Compound; Space group; System; Theory; Remark; Result; experimental value
layered LiRhO₂; R3̄m, No. 166; -; PET-OMAD-S (machine-learned potential); -; "Hill-averaged shear modulus G_H 48.14 GPa; E_Hill 127.5 GPa; C11 245.0 GPa; C12 116.9 GPa; C13 71.68 GPa; C33 142.2 GPa"; -
BPSe4; I-4; -; PET-OMAD-S (machine-learned potential); -; "Hill-averaged shear modulus G_H 17.15 GPa; E_Hill 42.81 GPa; C11 53.14 GPa; C12 1.96 GPa; C13 26.81 GPa; C33 44.58 GPa"; -
half-Heusler MgNiSb; F4̄3m, No. 216; -; PET-OMAD-S (machine-learned potential); -; "Hill-averaged shear modulus G_H 47.51 GPa; E_Hill 120.8 GPa; C11 153.2 GPa; C12 55.81 GPa; C44 46.74 GPa; Voigt-Reuss-Hill Poisson ratio ν_VRH 0.272"; -
L12 AgPt3; Pm-3m; -; PBEsol; doubtful; "Hill-averaged shear modulus G_H 74.86 GPa; Voigt-Reuss-Hill Poisson ratio ν_VRH 0.359; longitudinal sound velocity v_l (polycrystalline) 4.254 km s⁻¹; polycrystalline transverse sound velocity 1.993 km s⁻¹; θ_D from elastic constants 269.3 K"; -
KCuP; P63/mmc; -; PET-OMAD-S (machine-learned potential); -; "Hill-averaged shear modulus G_H 18.02 GPa; E_Hill 47.74 GPa; C11 99.50 GPa; C12 73.04 GPa; C13 11.72 GPa; C33 59.21 GPa"; -
Si-I; -; at 8 GPa; PET-OMAD-S (machine-learned potential); -; "Hill-averaged shear modulus G_H 50.53 GPa; E_Hill 133.0 GPa; C11 168.5 GPa; C12 96.86 GPa; C44 63.65 GPa; Voigt-Reuss-Hill Poisson ratio ν_VRH 0.316"; "Si (Fd-3m) at ambient pressure: shear modulus 64.1 GPa, Young's modulus 160 GPa (298 K), Poisson's ratio 0.223 (isotropic average of measured elastic constants); Si (cubic, Fd-3m) at ambient pressure: C44 79.6 GPa (single crystal, 298 K); Si (diamond cubic, Fd-3m) at ambient pressure: C12 63.9 GPa (single crystal, 300 K, picosecond acoustics phonon imaging); Si (diamond, Fd-3m) at ambient pressure: C11 166 GPa (ultrasonic wave propagation)"
intermetallic VZn₃; Pm3̄m, No. 221; -; PET-OMAD-S (machine-learned potential); -; "Hill-averaged shear modulus G_H 68.49 GPa; E_Hill 175.2 GPa; C11 196.4 GPa; C12 99.92 GPa; C44 86.62 GPa; Voigt-Reuss-Hill Poisson ratio ν_VRH 0.279"; -
Pd; Fm-3m; at 6 GPa; PET-OMAD-S (machine-learned potential); -; "Hill-averaged shear modulus G_H 40.57 GPa; E_Hill 114.7 GPa; C11 243.6 GPa; C12 212.1 GPa; C44 74.84 GPa; Voigt-Reuss-Hill Poisson ratio ν_VRH 0.414"; "Pd (Fm-3m) at ambient pressure: C12 175.2 GPa (280 K), C44 71.2 GPa (0 K, low-temperature limit), Poisson's ratio 0.39 (polycrystal, 295 K); Pd (fcc, Fm-3m) at ambient pressure: shear modulus 43.6 GPa (298 K, annealed), Young's modulus 121 GPa (293 K, dynamic), C11 221 GPa (single crystal)"
Rb₄ClF₃; Pm3̄m, No. 221; -; PBEsol+D3; -; "Hill-averaged shear modulus G_H 13.24 GPa; E_Hill 33.97 GPa; highest phonon frequency at q = 0 for the cell used in the calculation 230.1 1/cm; mixing energy relative to RbCl and RbF in the Fm3̄m structure 103.8 meV atom⁻¹; Voigt-Reuss-Hill Poisson ratio ν_VRH 0.283; longitudinal sound velocity v_l (polycrystalline) 3.547 km s⁻¹"; -
cubic RuSe₂; -; at 4.5 GPa; PBEsol; -; "Hill-averaged shear modulus G_H 108.3 GPa; E_Hill 271.4 GPa; C11 379.9 GPa; C12 84.56 GPa; C44 87.83 GPa; Voigt-Reuss-Hill Poisson ratio ν_VRH 0.253"; -
graphite (C); P6₃/mmc, No. 194; +1.5% biaxial strain in the (0001) plane; rev-vdW-DF2; -; "Hill-averaged shear modulus G_H 118.3 GPa; E_Hill 276.1 GPa; C11 952.9 GPa; C12 135.1 GPa; C13 -12.32 GPa; C33 40.02 GPa"; "unstrained C (graphite (hexagonal), P63/mmc): C12 180 GPa (single crystal); unstrained C (graphite, P63/mmc): shear modulus 9.7 GPa (polycrystal, 298 K, isotropic graphite, extrapolated to zero porosity), Young's modulus 1000 GPa (single crystal, whisker, tensile along whisker axis), C11 1060 GPa (single crystal, 293 K), C13 15 GPa (velocity of sound), C33 36.5 GPa (298 K, highly ordered pyrolytic graphite, in air)"
Pb₄SeS₃; Pm3̄m, No. 221; -; LDA; -; "Hill-averaged shear modulus G_H 33.66 GPa; E_Hill 85.89 GPa; highest phonon frequency at q = 0 for the cell used in the calculation 120.4 1/cm; mixing energy relative to PbSe and PbS in the Fm3̄m structure 10.12 meV atom⁻¹; Voigt-Reuss-Hill Poisson ratio ν_VRH 0.276; longitudinal sound velocity v_l (polycrystalline) 3.652 km s⁻¹"; -
Mo₂CAl; P6̄m2, No. 187; -; SevenNet-l3i5 (machine-learned potential); -; "Hill-averaged shear modulus G_H 74.38 GPa; E_Hill 200.4 GPa; C11 324.4 GPa; C12 162.6 GPa; C13 149.1 GPa; C33 408.9 GPa"; -
Mg₄SiGe; P4/mmm, No. 123; -; LDA; -; "Hill-averaged shear modulus G_H 45.40 GPa; E_Hill 108.0 GPa; highest phonon frequency at q = 0 for the cell used in the calculation 332.4 1/cm; mixing energy relative to Mg₂Si and Mg₂Ge in the Fm3̄m structure -0.071 meV atom⁻¹; Voigt-Reuss-Hill Poisson ratio ν_VRH 0.190; longitudinal sound velocity v_l (polycrystalline) 6.692 km s⁻¹"; -
thallium bismuth sulfide (TlBiS₂); R3̄m, No. 166; at 4 GPa; PET-OMAD-S (machine-learned potential); -; "Hill-averaged shear modulus G_H 25.92 GPa; E_Hill 68.37 GPa; C11 103.2 GPa; C12 37.77 GPa; C13 52.70 GPa; C33 75.75 GPa"; -
rocksalt YSe; Fm3̄m, No. 225; -; PET-OMAD-S (machine-learned potential); -; "Hill-averaged shear modulus G_H 24.12 GPa; E_Hill 65.51 GPa; C11 201.4 GPa; C12 14.75 GPa; C44 4.93 GPa; Voigt-Reuss-Hill Poisson ratio ν_VRH 0.358"; -